cubic AlP, P = 4 GPa by GGA-PBEsol → hole mass (harmonic mean over directions) 0.351 m_e, shear modulus (Hill average) 45.53 GPa, Young's modulus (Hill average) 119.0 GPa, elastic constant C11 142.7 GPa, elastic constant C12 83.06 GPa
cubic diamond (C), under biaxial strain of -2% in the (001) plane by DFT-LDA → hole mass (harmonic mean over directions) 0.333 m_e, energy relative to the unstrained cell 17.77 meV/atom, mean in-plane stress, positive in tension -26.01 GPa [measured: unstrained C (diamond, Fd-3m): hole mass = 1.1 m_e (300 K)]
KMgP [P4/nmm] by GGA-PBEsol (remark: doubtful) → hole mass (harmonic mean over directions) 0.733 m_e
LiPN2 [I-42d], +2% uniaxial strain along [100], other dimensions held by r²SCAN (remark: doubtful) → hole mass (harmonic mean over directions) 1.208 m_e
CsYTe2 [R-3m] by DFT-LDA → hole mass (harmonic mean over directions) 0.303 m_e, shear modulus (Hill average) 18.74 GPa, Young's modulus (Hill average) 47.25 GPa, elastic constant C11 55.43 GPa, elastic constant C12 16.03 GPa
ordered Na0.75Li0.25H [Pm-3m] by MS2 → hole mass (harmonic mean over directions) 1.060 m_e
NaCl-type BaTe, under biaxial strain of +1% in the (001) plane by GGA-PBEsol → hole mass (harmonic mean over directions) 0.359 m_e, shear modulus (Hill average) 17.51 GPa, Young's modulus (Hill average) 43.91 GPa, energy relative to the unstrained cell 1.752 meV/atom, mean in-plane stress, positive in tension 0.801 GPa
ordered Ba1.5Sr0.5NBr [Pm] by GLLB-SC (remark: doubtful) → hole mass (harmonic mean over directions) 1.862 m_e
Ca2ZnN2 [I4/mmm] by GLLB-SC → hole mass (harmonic mean over directions) 1.233 m_e
Mg2SiO4 [Fd-3m] by mBJ (remark: doubtful) → hole mass (harmonic mean over directions) 3.528 m_e
calcite CaCO3 [R-3c] by GGA-PBE → hole mass (harmonic mean over directions) 2.568 m_e
Ga2AlN3 [Imm2] by DFT-LDA → hole mass (harmonic mean over directions) 0.521 m_e
NaCl-type BaS by r²SCAN → hole mass (harmonic mean over directions) 0.601 m_e
ordered Ge0.5Si0.5C [R3m], under biaxial strain of +2.4% in the (0001) plane by GGA-PBE → hole mass (harmonic mean over directions) 0.354 m_e, energy relative to the unstrained cell 18.61 meV/atom, mean in-plane stress, positive in tension 9.988 GPa
zinc blende GaP [F-43m], P = 0.5 GPa by GGA-PBEsol → hole mass (harmonic mean over directions) 0.207 m_e, shear modulus (Hill average) 52.93 GPa, Young's modulus (Hill average) 132.0 GPa, elastic constant C11 136.3 GPa, elastic constant C12 62.07 GPa [measured: GaP (F-43m) at ambient pressure: hole mass = 0.6 m_e (single value), shear modulus = 56.5 GPa, Young's modulus = 142 GPa, C11 = 141.2 GPa (single crystal, 300 K); GaP (cubic, F-43m) at ambient pressure: C12 = 62.5 GPa (single crystal)]
antifluorite Li2Se [Fm-3m], P = 4 GPa by vdW-DF-cx → hole mass (harmonic mean over directions) 0.561 m_e
rutile GeO2 by GGA-PBEsol → hole mass (harmonic mean over directions) 1.270 m_e, shear modulus (Hill average) 131.0 GPa, Young's modulus (Hill average) 330.1 GPa, elastic constant C11 289.3 GPa, elastic constant C12 172.1 GPa, elastic constant C13 167.4 GPa [measured: shear modulus = 150.8 GPa (rutile structure, 298 K, isotropic average), Young's modulus = 378 GPa (tetragonal, isotropic average), C11 = 337.2 GPa (single crystal, ultrasonics), C12 = 188.2 GPa (single crystal, ultrasonics), C13 = 187.4 GPa (rutile structure, 298 K)]
hexagonal Li3P, under biaxial strain of +1.5% in the (11-20) plane by PBE+D3 → hole mass (harmonic mean over directions) 0.621 m_e, energy relative to the unstrained cell 2.145 meV/atom, mean in-plane stress, positive in tension 1.566 GPa
w-AlN, P = 3 GPa by PBE+D3(BJ) → hole mass (harmonic mean over directions) 0.674 m_e
wurtzite CdSe [P63mc], -3% biaxial strain in the (0001) plane, other dimensions held by PBE+D3(BJ) → hole mass (harmonic mean over directions) 0.189 m_e, energy relative to the unstrained cell 19.35 meV/atom, mean in-plane stress, positive in tension -3.805 GPa [measured: unstrained CdSe (P63mc): hole mass = 0.6 m_e (density-of-states)]
Bi2O2Se [I4/mmm], +2.25% biaxial strain parallel to (001), zero out-of-plane strain by GGA-PBE (remark: doubtful: the gap is so narrow that the bands may be inverted) → hole mass (harmonic mean over directions) 0.494 m_e [measured: unstrained Bi2O2Se (I4/mmm): hole mass = 0.3 m_e (single crystal, transverse, ARPES)]
NaTlS2 [R-3m] by GGA-PBEsol → hole mass (harmonic mean over directions) 0.749 m_e
zinc blende InP [F-43m], P = 1.5 GPa by DFT-LDA → hole mass (harmonic mean over directions) 0.124 m_e [measured: InP (F-43m) at ambient pressure: hole mass = 0.6 m_e (300 K)]
Mg2ZnO3 [I4/mmm], under biaxial strain of +0.75% in the (001) plane by GGA-PBEsol → hole mass (harmonic mean over directions) 0.850 m_e, shear modulus (Hill average) 101.5 GPa, Young's modulus (Hill average) 251.6 GPa, elastic constant C11 297.7 GPa, elastic constant C12 59.76 GPa
Al2AsSb [P-4m2], at 2 GPa by GGA-PBEsol → hole mass (harmonic mean over directions) 0.199 m_e
T2-MgAl2C2, under biaxial strain of +1.6% in the (11-20) plane by GGA-PBEsol (remark: doubtful) → hole mass (harmonic mean over directions) 0.612 m_e
ordered Ga0.5Al0.5P0.5Sb0.5 [P3m1] by GGA-PBEsol (remark: doubtful: the gap is so narrow that the bands may be inverted) → hole mass (harmonic mean over directions) 0.160 m_e
CdAlInSe4 [I-4] by DFT-LDA → hole mass (harmonic mean over directions) 0.289 m_e, shear modulus (Hill average) 20.46 GPa, Young's modulus (Hill average) 52.17 GPa, elastic constant C11 54.32 GPa, elastic constant C12 31.26 GPa, elastic constant C13 30.28 GPa
cubic CdF2, P = 6 GPa by GGA-PBEsol → hole mass (harmonic mean over directions) 2.789 m_e
B6P [R-3m], under biaxial strain of -1.2% in the (0001) plane by WC → hole mass (harmonic mean over directions) 0.739 m_e, energy relative to the unstrained cell 4.333 meV/atom, mean in-plane stress, positive in tension -6.733 GPa
ScAgSe2 [P-3m1], +1.5% biaxial strain parallel to (0001), zero out-of-plane strain by GGA-PBEsol → hole mass (harmonic mean over directions) 0.243 m_e, energy relative to the unstrained cell 4.607 meV/atom, mean in-plane stress, positive in tension 2.368 GPa
CsK2P [Fm-3m] by r²SCAN (remark: doubtful) → hole mass (harmonic mean over directions) 0.960 m_e